Computed values

Crystal; Space group; Case; Functional; Remark; Volume [Å3/atom]; measured
rock-salt SrS; -; -; PET-OMAD-S (machine-learned potential); -; 26.6; volume 27.27 Å³/atom (diffraction)
HfTaW₂Si₂ (hafnium tantalum tungsten silicide); Fmm2; -; GGA-PBEsol; -; 15.4; -
PbSc2RuO6; R3; -; HISS; -; 12.5; -
Ca2N2F; C2/c; -1% biaxial strain in the (001) plane; r2SCAN meta-GGA; -; 14.6; -
AgCoP; F-43m; -; SCAN+rVV10; -; 15.1; -
intermetallic Ca₂AgSn; Fm-3m; -; PET-OMAD-S (machine-learned potential); -; 25.5; -
CaMg₅N₂Bi₂; I4/mmm; -; DFT-LDA; -; 17.3; -
C40 VSi₂; -; -; MACE-MPA-0 (machine-learned potential); -; 12.6; volume 12.82 Å³/atom (diffraction)
Cd₄MgS₂Se₃; Imm2; under biaxial strain of -1.5% in the (001) plane; PET-OMat-S (machine-learned potential); -; 27.4; -
RbHg2InSe4; I222; -; PET-MAD-S 1.6+D3(BJ) (machine-learned potential); -; 31.4; -
ZrTiNi2Ge4; P4mm; at 5 GPa; MACE-MPA-0 (machine-learned potential); -; 15.0; -
Ca₅BaSi₂O₂; Imm2; -; PET-OMAD-S (machine-learned potential); -; 22.0; -
Sn₂As₂Te₅; P-3m1; under biaxial strain of +1% in the (0001) plane; r²SCAN+rVV10; -; 29.9; -
ZnCd₂SeTe₂; Cmc2₁; -; Stillinger-Weber (force field); -; 29.8; -
Mn₃Co₄Ge (manganese cobalt germanide); I4/mmm; -; HISS; doubtful; 14.5; -
Si₅Ge₃; P-43m; -; GGA-PBEsol; -; 20.9; -